Calculated properties

We ran optB88-vdW on ScAgGa (P-6m2) and found that its average DOS within approximately ±0.2 eV of the Fermi level is 0.752 states/eV per atom and its mean carrier speed at the Fermi energy is 4.046 10⁵ m/s.

When Zr$_4$AlSiN$_2$ (P-6m2) is calculated with HSE06, the average DOS within approximately ±0.2 eV of the Fermi level is 0.322 states/eV per atom.

We ran PBEsol on LiNbOsGe (F-43m) and found that its bulk modulus B$_0$ is 196 GPa.

When magnesium methanide (Fm-3m) is calculated with LDA, the mean atomic volume is 13.1 A^3/atom.

When Zn$_5$InTe (P4/mmm) is calculated with MACE-MPA-0 (machine-learned potential), the elastic constant C$_{11}$ is 52.73 GPa, the elastic constant C$_{12}$ is 23.87 GPa, the elastic constant C$_{13}$ is 36.10 GPa, the elastic constant C$_{33}$ is 67.53 GPa and the elastic constant C$_{44}$ is -10.24 GPa.

When GaBNP (Pmc2$_1$) is calculated with r2SCAN, the mean atomic volume is 11.8 A^3/atom.

We ran optB86b-vdW on ScSI (R-3m) and found that its mean atomic volume is 27.2 A^3/atom.

We ran N12 on anhydrous magnesium chloride (I-42d) (remark: doubtful: it relaxed to a cell whose proportions differ from the given one's by over 8%) and found that its mean atomic volume is 36.8 A^3/atom. As measured, MgCl2 (P-3m1) has a volume of 22.68 Å³/atom (diffraction).